DFT results

Compound & Space group & Method & Remark & Result & measured \\
\hline
BaBe2CoF8 & C2/m & r2SCAN+U & - & calculated minimum direct band gap 4.08 eV & - \\
monoclinic Rb$_2$BrF$_6$ & C2/m & HSE06 & - & calculated minimum direct band gap 2.34 eV & - \\
rhombohedral Bi$_2$Ag$_3$K$_2$Rb & R-3m & r2SCAN+rVV10 & - & calculated minimum direct band gap 1.22 eV; calculated E$_g$ (with SOC) 0.89 eV & - \\
monoclinic ZrNa$_2$Se$_2$S & C2/m & HSE06 & - & calculated minimum direct band gap 2.18 eV; calculated E$_g$ (with SOC) 2.10 eV & - \\
monoclinic SrGe$_2$F$_6$ & C2/c & HSE06 & - & calculated minimum direct band gap 5.42 eV; calculated E$_g$ (with SOC) 5.34 eV & - \\
monoclinic Sr$_3$S$_2$Cl$_2$ & C2/m & r2SCAN+rVV10 & - & calculated minimum direct band gap 3.86 eV & - \\
monoclinic Ta$_2$CrBa$_3$O$_9$ & C2/m & HSE06 & - & calculated minimum direct band gap 2.42 eV; calculated E$_g$ (with SOC) 2.26 eV & - \\
K2Zn3O4 & C2/c & HSE06 & - & calculated minimum direct band gap 3.12 eV; calculated E$_g$ (with SOC) 3.11 eV & - \\
RbCuMgS2 & Cmme & HSE06 & - & calculated minimum direct band gap 3.42 eV; calculated E$_g$ (with SOC) 3.41 eV & - \\
monoclinic Hg$_2$Br$_3$F & C2/m & r2SCAN+rVV10 & - & calculated minimum direct band gap 2.68 eV; calculated E$_g$ (with SOC) 2.42 eV & - \\
monoclinic Pb$_3$Fe$_2$P$_4$O$_{16}$ & P2$_1$/c & HSE06 & - & calculated minimum direct band gap 3.62 eV; calculated E$_g$ (with SOC) 3.56 eV & - \\
triclinic C$_5$H$_{14}$Cl$_2$N$_2$O$_3$Pt & P-1 & HSE06 & - & calculated minimum direct band gap 4.07 eV; calculated E$_g$ (with SOC) 3.82 eV; calculated spin-orbit-corrected direct band-gap energy 3.87 eV & - \\
ReO3F & P2/c & r2SCAN+rVV10 & - & calculated minimum direct band gap 3.48 eV; calculated E$_g$ (with SOC) 3.39 eV & - \\
C17H8Fe2O5 & P-1 & HSE06 & - & calculated minimum direct band gap 2.94 eV; calculated E$_g$ (with SOC) 2.93 eV & - \\
tetragonal Pm$_2$CePN$_5$ & I4/mcm & HSE06 & 4f levels left out & calculated minimum direct band gap 1.16 eV & - \\
orthorhombic NpPb$_2$S$_4$ & Pbam & r2SCAN+rVV10 & - & calculated minimum direct band gap 0.74 eV; calculated E$_g$ (with SOC) 0.70 eV & - \\
SrCoPuO6 & P-31c & r2SCAN+U & - & calculated minimum direct band gap 1.44 eV; calculated E$_g$ (with SOC) 0.96 eV & - \\
TiSn2O4 & P42/mbc & GW (G0W0 from r2SCAN) & - & calculated minimum direct band gap 2.50 eV; quasiparticle residue at the top of the valence band 0.76; quasiparticle weight at the conduction band minimum 0.71; calculated E$_g$ (with SOC) 2.46 eV; calculated spin-orbit-corrected direct band-gap energy 2.49 eV & optical gap 1.5 eV (roughly, the onset of the photovoltage, at an unstated temperature, by surface photovoltage spectroscopy, on a powder), band gap 1.5 eV (powder, surface photovoltage spectroscopy) \\
tetragonal CeNaK$_2$F$_8$ & I-4m2 & HSE06 & - & calculated minimum direct band gap 0.24 eV & - \\
monoclinic ordered Mg$_{0.5}$Zn$_{0.5}$S & Cm & HSE06 & - & calculated minimum direct band gap 3.84 eV; calculated E$_g$ (with SOC) 3.82 eV & - \\
hexagonal mercury selenide & P6$_3$/m & HSE06 & - & calculated minimum direct band gap 0.28 eV; calculated E$_g$ (with SOC) 0.27 eV; calculated spin-orbit-corrected direct band-gap energy 0.27 eV & HgSe (F-43m): band gap 0.0 eV (zero-gap material) \\
Cs2Li2CeSe4 & C2/m & HSE06 & - & calculated minimum direct band gap 1.99 eV; calculated E$_g$ (with SOC) 1.58 eV; calculated spin-orbit-corrected direct band-gap energy 1.81 eV & - \\
monoclinic MnFe$_2$P$_3$O$_{12}$ & C2/c & HSE06 & - & calculated minimum direct band gap 2.25 eV & - \\
monoclinic Tb$_2$Tl$_3$SbSe$_6$ & C2/m & HSE06 & 4f levels left out & calculated minimum direct band gap 1.70 eV; calculated E$_g$ (with SOC) 0.89 eV; calculated spin-orbit-corrected direct band-gap energy 1.58 eV & - \\
orthorhombic silver gallium sulfide & - & GW (G0W0 from r2SCAN) & - & calculated minimum direct band gap 2.52 eV; quasiparticle residue at the top of the valence band 0.77; quasiparticle weight at the conduction band minimum 0.80; calculated E$_g$ (with SOC) 2.51 eV; calculated spin-orbit-corrected direct band-gap energy 2.51 eV & AgGaS2 (Pna21): band gap 2.7 eV (nanostructure, 295 K, optical absorption) \\
monoclinic UYSr$_2$O$_6$ & P2$_1$/c & HSE06 & - & calculated minimum direct band gap 3.96 eV & - \\
trigonal NpGaCsBr$_6$ & P312 & HSE06 & - & calculated minimum direct band gap 1.97 eV & - \\
monoclinic TmSm$_2$Tl$_3$Se$_6$ & C2/m & HSE06 & 4f levels left out & calculated minimum direct band gap 2.19 eV; calculated E$_g$ (with SOC) 1.62 eV; calculated spin-orbit-corrected direct band-gap energy 2.01 eV & - \\
Ba3EuPa2O9 & C2 & HSE06 & - & calculated minimum direct band gap 1.50 eV & - \\
triclinic C$_{24}$H$_{34}$Cl$_2$N$_4$NiO$_4$P$_2$S$_4$ & P-1 & r2SCAN+rVV10 & - & calculated minimum direct band gap 1.84 eV & - \\
triclinic C$_{15}$H$_{10}$BrClO & P-1 & HSE06 & - & calculated minimum direct band gap 2.89 eV; calculated E$_g$ (with SOC) 2.89 eV & - \\
monoclinic C$_2$H$_3$N$_3$S & P2$_1$/c & HSE06 & - & calculated minimum direct band gap 4.55 eV; calculated E$_g$ (with SOC) 4.54 eV & - \\